First-principles data

Calculations on monoclinic Ni4GeSi3 (Pm) (+2.4% equibiaxial strain in (001)) with LDA yield a density of states within about 0.2 eV of the Fermi level of 0.248 states/eV per atom, an energy relative to the unstrained cell of 11.77 meV/atom and a mean in-plane stress, positive in tension of 6.627 GPa.
With LDA, we obtain for monoclinic VBiS4 (P2/m) a density of states within about 0.2 eV of the Fermi level of 0.367 states/eV per atom and a largest spin moment on one atom of 0.000 μB.
With PBEsol+D3(BJ), we obtain for orthorhombic Ag2La (Imma) a density of states within about 0.2 eV of the Fermi level of 0.815 states/eV per atom.
Calculations on rhombohedral GaInAs2 (R-3m) (using the InGaP2 cell parameters) with PW91+SOC yield a density of states within about 0.2 eV of the Fermi level of 0.489 states/eV per atom and a mean Fermi velocity of 7.986 10⁵ m/s.
Calculations on Pd2GeSi (Pmc21) (+3.6% shear strain between [001] and [100]) with revPBE yield a density of states within about 0.2 eV of the Fermi level of 0.284 states/eV per atom.
Calculations on hexagonal molybdenum mononitride (MoN) (P6_3/mmc) (under biaxial strain of +1.6% in the (0001) plane, other dimensions fixed) with r2SCAN yield a density of states within about 0.2 eV of the Fermi level of 0.382 states/eV per atom, an energy relative to the unstrained cell of 12.97 meV/atom and a mean in-plane stress, positive in tension of 12.52 GPa.
Calculations on Co4HfZrSi4 (C2/m) with PBE+rVV10L yield a density of states within about 0.2 eV of the Fermi level of 0.520 states/eV per atom.
With PBEsol, we obtain for rhombohedral Ga4Ni3Pt (R3) (under biaxial strain of +1.5% in the (0001) plane, other dimensions fixed) a density of states within about 0.2 eV of the Fermi level of 0.340 states/eV per atom.
With PBE+D3, we obtain for hexagonal GaNaSeTe (P6_3mc) a density of states within about 0.2 eV of the Fermi level of 0.961 states/eV per atom.
Calculations on tetragonal Ni5Fe2Mn3 (P4/mmm) (+1.5% equibiaxial strain in (001)) with PBE yield a density of states within about 0.2 eV of the Fermi level of 0.862 states/eV per atom, a spin polarisation near the Fermi level of -58.65 %, a largest spin moment on one atom of 3.501 μB, an energy relative to the unstrained cell of 2.852 meV/atom and a mean in-plane stress, positive in tension of 2.947 GPa.
Calculations on monoclinic NiCo2FeB2 (Cm) with BLYP yield a density of states within about 0.2 eV of the Fermi level of 1.017 states/eV per atom, a spin polarisation near the Fermi level of -46.02 % and a largest spin moment on one atom of 2.014 μB.
With PBEsol, we obtain for cubic lanthanum ferrite (LaFeO3) (Pm-3m) a density of states within about 0.2 eV of the Fermi level of 0.466 states/eV per atom, a spin polarisation near the Fermi level of -62.14 %, a largest spin moment on one atom of 2.248 μB and an energy relative to the R-3c structure of 12.84 meV/atom. As measured, LaFeO3 (orthorhombic perovskite, Pnma) has an ordered moment of 4.6 μB (for Fe).
With r2SCAN, we obtain for monoclinic MoZr3C4 (C2/m) (+4.5% axial strain along [001] at fixed cross-section) a density of states within about 0.2 eV of the Fermi level of 0.368 states/eV per atom, an energy relative to the unstrained cell of 34.52 meV/atom and a uniaxial stress, positive in tension of 19.35 GPa.
With LAK, we obtain for NiFe (Pm-3m) (at 7.5 GPa) a density of states within about 0.2 eV of the Fermi level of 1.391 states/eV per atom, a spin polarisation near the Fermi level of -79.67 % and a largest spin moment on one atom of 3.197 μB. Experiment gives Fe0.5Ni0.5 (alloy, Fm-3m) at ambient pressure an ordered moment of 2.54 μB (single crystal, for Fe, 300 K, disordered, neutron scattering).
Calculations on Cu2SeTe (P-6m2) (+0.8% uniaxial strain along [0001]) with PBE yield a density of states within about 0.2 eV of the Fermi level of 0.589 states/eV per atom and a mean Fermi velocity of 6.324 10⁵ m/s.
With PBE, we obtain for HfMo3N4 (P-3m1) a density of states within about 0.2 eV of the Fermi level of 0.379 states/eV per atom.
Calculations on B2 AgMg with PBE+D2 yield a density of states within about 0.2 eV of the Fermi level of 0.292 states/eV per atom, a mean Fermi velocity of 12.59 10⁵ m/s, a shear modulus (Hill average) of 33.98 GPa, a Young's modulus (Hill average) of 87.56 GPa, an elastic constant C11 of 95.81 GPa and an elastic constant C12 of 55.50 GPa. In the lab, it shows a C11 of 85 GPa and a C12 of 56.35 GPa (beta', single crystal, 300 K).
Calculations on monoclinic AlCo2CuO4 (C2/m) (+2% equibiaxial strain in (001)) with PBE yield a density of states within about 0.2 eV of the Fermi level of 0.355 states/eV per atom and a mean in-plane stress, positive in tension of 6.443 GPa.
Calculations on tetragonal FeMnV2 (P4/mmm) with WC yield a density of states within about 0.2 eV of the Fermi level of 0.917 states/eV per atom, a mean Fermi velocity of 2.486 10⁵ m/s, a spin polarisation near the Fermi level of 47.37 % and a largest spin moment on one atom of 0.794 μB.
Calculations on hexagonal tungsten phosphide (WP) (P-6m2) with LDA yield a density of states within about 0.2 eV of the Fermi level of 0.372 states/eV per atom, a mean Fermi velocity of 6.949 10⁵ m/s, a shear modulus (Hill average) of 155.8 GPa, a Young's modulus (Hill average) of 391.0 GPa, an elastic constant C11 of 404.2 GPa and an elastic constant C12 of 149.3 GPa.
Calculations on monoclinic TiPt4Si3 (Pm) with PBEsol yield a density of states within about 0.2 eV of the Fermi level of 0.357 states/eV per atom.
Calculations on tetragonal TiNb4N5 (I4/mmm) (under biaxial strain of +1% in the (100) plane, other dimensions fixed) with r2SCAN (remark: doubtful) yield a density of states within about 0.2 eV of the Fermi level of 0.430 states/eV per atom.
Calculations on WMoCo2Al4 (Pmm2) with vdW-DF-cx (remark: not the ground state) yield a density of states within about 0.2 eV of the Fermi level of 0.829 states/eV per atom, a spin polarisation near the Fermi level of 4.79 % and a largest spin moment on one atom of 0.572 μB.
With r2SCAN, we obtain for hexagonal MnNBr (P-6m2) (using the ReNBr cell parameters) a density of states within about 0.2 eV of the Fermi level of 0.442 states/eV per atom, a spin polarisation near the Fermi level of 5.74 % and a largest spin moment on one atom of 4.096 μB.
With PBEsol, we obtain for rhombohedral CuK4As2 (R-3m) (remark: doubtful) a density of states within about 0.2 eV of the Fermi level of 0.581 states/eV per atom.
With PBEsol, we obtain for hexagonal tantalum carbide (TaC) (P6_3mc) (using the TaN cell parameters) a density of states within about 0.2 eV of the Fermi level of 0.745 states/eV per atom and a mean Fermi velocity of 3.924 10⁵ m/s.
Calculations on Mg7Li (P-6m2) (-1% biaxial strain in the (0001) plane) with PBEsol yield a density of states within about 0.2 eV of the Fermi level of 0.389 states/eV per atom, an energy relative to the unstrained cell of 1.501 meV/atom and a mean in-plane stress, positive in tension of -0.842 GPa.
Calculations on hexagonal Mg2Li (P6_3/mmc) (uniaxially strained by +2% along [0001]) with PBE (remark: doubtful) yield a density of states within about 0.2 eV of the Fermi level of 0.387 states/eV per atom.
Calculations on tetragonal Sn4PdCo (P4/mmm) with r2SCAN+rVV10 yield a density of states within about 0.2 eV of the Fermi level of 0.372 states/eV per atom.
Calculations on hexagonal strontium disilicide (SrSi2) (P6/mmm) with r2SCAN (remark: doubtful) yield a density of states within about 0.2 eV of the Fermi level of 0.558 states/eV per atom.
With r2SCAN, we obtain for rhombohedral NbTiC2 (R-3m) a density of states within about 0.2 eV of the Fermi level of 0.308 states/eV per atom and a mean Fermi velocity of 6.434 10⁵ m/s.
With optB86b-vdW, we obtain for hexagonal beryllium (Be) (P6_3/mmc) (under biaxial strain of +1.6% in the (0001) plane, other dimensions fixed) a density of states within about 0.2 eV of the Fermi level of 0.070 states/eV per atom, an energy relative to the unstrained cell of 3.995 meV/atom and a mean in-plane stress, positive in tension of 4.893 GPa.